First-principles data

* chalcostibite CuSbS2: HSE06 hybrid DFT calculated band gap 1.69 eV; vs experiment: band gap = 1.5 eV (direct, p-type)
* monoclinic Zn2LaAuTe4 (space group P2/m): DFT (PBEsol) calculated band gap 0.00 eV
* hcp Cu (space group P63/mmc): BLYP calculated band gap 0.00 eV; vs experiment: Cu (phase not stated): band gap = 0 eV (a metal, no gap)
* monoclinic LiRuO3 (space group P21/m): r²SCAN+SOC calculated band gap 0.00 eV
* orthorhombic Y4SiPTeSe (space group Imma), C2/m-ordered, unlike-pair fraction 100%: DFT-LDA calculated band gap 0.00 eV
* BaAgBiS3 (space group P21/m): r²SCAN0 calculated band gap 2.83 eV
* BaBi2Ta2O9 (space group I4/mmm): HSE06 hybrid DFT calculated band gap 3.54 eV
* SiSe2 (space group I4/mcm): PBEsol+D3(BJ) (remark: doubtful: it relaxed to a cell whose proportions differ from the given one's by over 8%) calculated band gap 1.12 eV; vs experiment: SiSe2 (phase not stated): band gap = 2.4 eV
* tetragonal BiNbO4 (space group I41/amd): DSH calculated band gap 4.59 eV; vs experiment: BiNbO4 (phase not stated): band gap = 2.6 eV
* triclinic CuV2O6 (space group P-1), biaxially strained by -2.4% in the (001) plane, cell otherwise fixed: PBEsol+U calculated band gap 1.75 eV
* ZrO2 (space group Pca21), +3% biaxial strain in the (010) plane: r²SCANh calculated band gap 5.30 eV; vs experiment: unstrained ZrO2 (phase not stated): band gap = 5.8 eV (indirect)
* trigonal Pt2ZnGe2 (space group P-3m1), external pressure of 4 GPa: HSE03 calculated band gap 0.00 eV
* tetragonal Al4SnSiS2 (space group I-4): DD-r²SCANH calculated band gap 1.40 eV
* NiAg8In5 (space group Amm2), at 20 GPa: r2SCAN meta-GGA calculated band gap 0.00 eV
* monoclinic Zr2Ni2Cu (space group C2/c): DFT (PBEsol) calculated band gap 0.00 eV
* cubic CoGe (space group F-43m): MS-PBEl calculated band gap 0.00 eV; vs experiment: CoGe (P213): band gap = 0 eV (metallic, no gap)